First-principles data

compound & space group & system & method & remark & result & experiment \\
\hline
MnO(OH)$_{2}$ & P1, #1 & - & r²SCAN+U & - & volume 8.4 Å³/atom & - \\
Cd3AsAt3 & Pmm2 & - & r²SCAN+rVV10 & - & net moment 0.00 μB/atom & - \\
YB$_{3}$C & Cmmm, #65 & - & DFT-r2SCAN & - & shear modulus 115 GPa; Young's modulus 278 GPa & - \\
NaTlS$_{3}$ & Cmc2$_{1}$, #36 & no spin & r²SCAN+rVV10 & - & density 4.56 g/cm³; cohesive energy 3.08 eV/atom & - \\
SrTi2O4 & Cmcm & - & DFT-r2SCAN & - & net moment 0.00 μB/atom & - \\
CrOF & Pca2$_{1}$, #29 & - & r²SCAN+rVV10 & - & net moment 0.00 μB/atom & - \\
LaZn$_{2}$ & Imma, #74 & - & DFT-PBE & - & net moment 0.00 μB/atom & - \\
Ra$_{2}$AcTaO$_{6}$ & R-3, #148 & - & r²SCANh & - & calculated least direct gap 5.08 eV; density 9.19 g/cm³; energy above competing phases -16 meV/atom & - \\
KHSO$_{4}$ & P2$_{1}$, #4 & start: r²SCAN & G0W0 from r²SCAN & - & least direct gap by G0W0 from r2SCAN 9.62 eV; excess of the least direct gap over the band gap by G0W0 from r2SCAN 0.00 eV & - \\
Cs$_{2}$CaFeHf$_{2}$F$_{14}$ & Amm2, #38 & - & r²SCAN+U & the magnetic order is undecided & largest atomic moment 3.54 μB; magnetisation 0.14 T; lead of parallel spins over the best other order 0.0 meV per magnetic atom & - \\
Nb4NiSi & P4/mcc & - & DFT-r2SCAN & - & density 7.96 g/cm³; energy above competing phases 41 meV/atom; cohesive energy 6.24 eV/atom; states at Fermi level 0.85 per eV per atom & - \\
calcite-type SrCO$_{3}$ & - & - & DFT-HSE06 & - & calculated least direct gap 6.69 eV & - \\
HfNF & P4/nmm & - & DFT-HSE06 & - & calculated least direct gap 0.20 eV & - \\
NaCl-type LaSb & - & - & the RPA on formation and cohesion (on PBEsol's orbitals) & - & formation energy by the RPA -1.38 eV per atom & formation enthalpy = -261.1 kJ/mol, or -1.353 eV/atom (300 K, direct-reaction isoperibol calorimetry) \\
Li3CoCr2O6 & C2/m & - & r²SCAN+U & - & volume 8.5 Å³/atom & - \\
LiMn$_{2}$AsS & P4/nmm, #129 & - & DFT-r2SCAN & - & energy of formation -0.83 eV/atom & - \\
Mo$_{3}$Fe$_{9}$Ga$_{4}$Al$_{2}$ & Pmmn, #59 & - & DFT (LDA) & - & volume 11.5 Å³/atom & - \\
HfMnSi & Pnma, #62 & - & DFT-r2SCAN & - & density 9.26 g/cm³; energy above competing phases -89 meV/atom; cohesive energy 5.48 eV/atom; states at Fermi level 0.24 per eV per atom & - \\
V$_{2}$OBr$_{2}$ & I4/mmm, #139 & - & r²SCAN+U & - & volume 21.4 Å³/atom & - \\
BF$_{3}$ & P2$_{1}$2$_{1}$2$_{1}$, #19 & - & DFT-HSE06 & - & calculated band gap 10.91 eV & - \\
KNaO & P-43m, #215 & - & DFT-r2SCAN & - & volume 17.6 Å³/atom & - \\
Ba$_{3}$Sn$_{8}$ & P-3m1, #164 & - & DFT (LDA) & - & density 5.89 g/cm³; states at Fermi level 0.45 per eV per atom & - \\
Rb2GaB5O10·4H2O & C2221 & - & DFT-r2SCAN & - & energy of formation -1.93 eV/atom & - \\
Ba$_{3}$FeO$_{5}$ & Pnma, #62 & - & r²SCAN+U & - & density 5.62 g/cm³; energy above competing phases 42 meV/atom & - \\